Simulation summary

| formula | space group | system | method | remark | volume [Å³ per atom] | experiment |
|---|---|---|---|---|---|---|
| SrTiO3 | Amm2 | - | rigid-ion Morse (force field) | doubtful | 12.1 | SrTiO3 (Pm-3m): volume 11.91 Å³/atom (diffraction) |
| Mo₄Se₃Te₅ | No. 6 | +2% uniaxial strain along [010] | rVV10 | - | 24.9 | - |
| Ti₃NbO₈ | No. 12 | -2.4% biaxial strain in the (100) plane | GGA-PBEsol | - | 10.5 | - |
| Cu2AsCl | P3m1 | - | GGA-PBEsol | - | 17.7 | - |
| PtIr₂TiSi₄ | No. 6 | - | r²SCAN | - | 15.2 | - |
| thortveitite-type In2Ge2O7 | C2/m | - | GGA-PBE | - | 13.5 | volume 12.54 Å³/atom (diffraction) |
| Ta₂ZrHfO₈ | No. 6 | -3% uniaxial strain along [100] | PET-MAD-S 1.6 (machine-learned potential) | - | 11.1 | - |
| Pd2Cu | Cmcm | at 8 GPa | EAM (force field) | - | 13.3 | - |
| NbHfN₂ | No. 123 | +1% uniaxial strain along [100] | GGA-PBEsol | - | 10.9 | - |
| FeAuK₂H₆ | No. 123 | - | AM05 | - | 12.0 | - |
| Hg₂CoHf₃Y₃ | No. 38 | -1.6% uniaxial strain along [010] | GGA-PBEsol | - | 22.5 | - |
| α-elemental tin | - | - | AM05 | - | 35.3 | volume 34.19 Å³/atom (diffraction) |
| NbTaC₂ | No. 187 | - | optB88-vdW | - | 11.7 | - |
| Si₃Ge₂Sn | No. 44 | - | GFN1-xTB (tight binding) | - | 24.2 | - |
| ZrRuP | Pnma | +1% uniaxial strain along [001] | GGA-PBEsol | - | 15.0 | - |
| In4B4As3Sb5 | Pmm2 | +0.75% uniaxial strain along [100] | GGA-PBEsol | - | 23.4 | - |